First-principles data

We ran r²SCAN+U on rutile-type VF2 and found that its cell volume per atom is 12.5 Å³ per atom. In the lab, it shows a volume of 12.44 Å³/atom (diffraction).
When SrOs2P2 (I4/mmm, #139) is calculated with r²SCAN+rVV10, the cell volume per atom is 18.4 Å³ per atom.
When ThSi (Pnma) is calculated with r²SCAN, the cell volume per atom is 24.4 Å³ per atom. Measurements on it find a volume of 24.08 Å³/atom (diffraction).
We ran GGA-PBE on TmNi3IrB4 (Pmn21, #31) and found that its cell volume per atom is 10.4 Å³ per atom.
When Na2CaAl6 (P-3m1, #164) is calculated with r²SCAN, the cell volume per atom is 20.8 Å³ per atom.
We ran r²SCAN+rVV10 on CdMnGa4S8 (P-4, #81) and found that its cell volume per atom is 21.9 Å³ per atom.
When Cu3FePdO8 (R-3m) is calculated with r²SCAN, the cell volume per atom is 10.7 Å³ per atom.
When Heusler Pd2TiIn is calculated with r²SCAN, the cell volume per atom is 16.4 Å³ per atom.
We ran r²SCAN on Y2Cu17 (R-3m, #166) and found that its cell volume per atom is 13.4 Å³ per atom.
When In2AlP3 (Cmc21, #36) is calculated with HSEsol, the cell volume per atom is 23.3 Å³ per atom.
We ran optB86b-vdW on BaSbO2Cl (Cmcm) and found that its cell volume per atom is 20.7 Å³ per atom. Measurements on BaSbO2Cl (Cmcm) find a volume of 20.63 Å³/atom (diffraction).
When RbPO3 (Cmcm) is calculated with r²SCAN, the cell volume per atom is 18.7 Å³ per atom. Experiment gives RbPO3 (P21/c) a volume of 16.50 Å³/atom (diffraction).
We ran GGA-PBE on La3Mg3Ag2Zn (P-62m, #189) and found that its cell volume per atom is 26.2 Å³ per atom.
When Na3Ra2BaP3 (P63/mcm, #193) is calculated with r²SCAN+rVV10, the cell volume per atom is 29.5 Å³ per atom.
When Sr3VN3 (P63/m, #176) is calculated with GGA-PBEsol, the cell volume per atom is 19.2 Å³ per atom.
When LuPtHg (P63/mmc, #194) is calculated with r²SCAN, the cell volume per atom is 20.6 Å³ per atom.